crystal & space group & case & method & remark & result & measured \\
\hline
strontium nickel germanide (SrNiGe2) & R-3m, No. 166 & - & DFT-PBEsol & - & theoretical bandgap energy 0.00 eV & - \\
Ca6AgAuIn4 & I4/mmm & - & DFT-PBEsol & - & cell length a 5.270 angstrom; unit-cell edge length c 22.45 angstrom; crystal density 5.352 g/cm3; nearest-neighbor distance averaged over all atoms 3.201 angstrom & - \\
WO3 & P-421m & -0.75% biaxial strain in the (001) plane & B3LYP & - & cell volume per atom 14.2 Å³ per atom & unstrained WO3 (P21/c): volume = 13.22 Å³/atom (diffraction) \\
Nb6SnBi & Pm-3 & - & DFT-r2SCAN & - & cell volume per atom 18.9 Å³ per atom & - \\
LaCoNiAs2 & I-4m2 & -2% uniaxial strain along [001] & DFT-r2SCAN & doubtful: it relaxed to a cell whose proportions differ from the given one's by over 8% & cell volume per atom 17.6 Å³ per atom & - \\
intermetallic PtPd3Mn4 & I4/mmm, No. 139 & - & PBEsol+DMFT & - & largest long-lived d-shell local moment in the paramagnetic state 3.965 Bohr magnetons; largest instantaneous d-electron local moment 4.052 Bohr magnetons & - \\
lanthanum scandium oxide (La4Sc2O9) & P-3m1, No. 164 & - & DD-RSH-CAM & - & theoretical smallest direct gap 5.921 eV & - \\
yttrium hafnium platinum silicide (YHfPt4Si2) & P-6m2, No. 187 & - & DFT-PBEsol & without LO-TO splitting & highest optical phonon frequency at Γ 302 1/cm & - \\
Cu3AsSe4 & P-43m & - & r²SCAN-L & - & cell volume per atom 21.8 Å³ per atom & - \\
Cu2CdSnSSe3 & Cm, No. 8 & - & r²SCAN+rVV10 & doubtful: the gap is so narrow that the bands may be crossed or inverted & theoretical bandgap energy 0.07 eV & - \\
magnesium aluminum hafnium oxide (MgAl2HfO6) & R3, No. 146 & - & DFT-PBEsol & - & electron effective mass m* 0.62 m0 & - \\
indium manganese copper fluoride (In2MnCuF6) & Fm-3m, No. 225 & - & OFR2 & doubtful: it includes the strain energy of another functional's geometry & ΔEf -1.85 eV atom⁻¹ & - \\
intermetallic Rh2InSn & P4/mmm, No. 123 & - & DFT-HSE06 & - & bulk modulus 172 GPa & - \\
barium tin telluride (Ba3SnTe4) & Pm-3m, No. 221 & - & DFT (LDA) & doubtful & average electronic part of the relative permittivity 10.26; directionally averaged long-wavelength refractive index 3.204 & - \\
intermetallic SnCu & P6/mmm, No. 191 & - & r²SCAN+rVV10 & - & cell volume per atom 18.9 Å³ per atom & SnCu (P63/mmc): volume = 19.33 Å³/atom (diffraction) \\
ordered W0.2Mo0.8 & C2/m, No. 12 & - & vdW-DF2 & - & cell volume per atom 16.9 Å³ per atom & - \\
InGa2P3 & C2/m & - & r²SCAN+D4 & - & ΔEf -0.31 eV atom⁻¹ & - \\
BaPtF6 (barium hexafluoridoplatinate(IV)) & R-3m, No. 166 & - & DFT (LDA) & - & cell volume per atom 13.3 Å³ per atom & - \\
intermetallic Ir3PtGa4 & P4/mmm, No. 123 & - & DFT-HSE06 & - & theoretical bandgap energy 0.00 eV & - \\
ordered In0.2Ga0.6Al0.2As0.4Sb0.6 & Cm, No. 8 & at 4.5 GPa & PET-MAD-S 1.6 (machine-learned potential) & without LO-TO splitting & highest optical phonon frequency at Γ 356 1/cm & - \\
ordered ZrMoAl0.75Ga0.25 & Amm2, No. 38 & - & DFT-PBEsol & - & cell volume per atom 17.7 Å³ per atom & - \\
Hf2VMoGa2 & P-4m2 & - & DFT-HSE06 & - & bulk modulus 162 GPa & - \\
Co2FeAl & Fm-3m & +1.5% uniaxial strain along [111], other dimensions held & DFT-PBEsol & without LO-TO splitting & highest optical phonon frequency at Γ 357 1/cm & - \\
Ti2PdFeZn2In2 & P-4m2, No. 115 & - & DFT-r2SCAN & doubtful & crystal density 8.036 g/cm3; nearest-neighbor distance averaged over all atoms 2.736 angstrom; cell length a 4.500 angstrom; unit-cell edge length c 6.311 angstrom; ⟨d⟩ from the Fe site to its 8 NNs 2.727 angstrom & - \\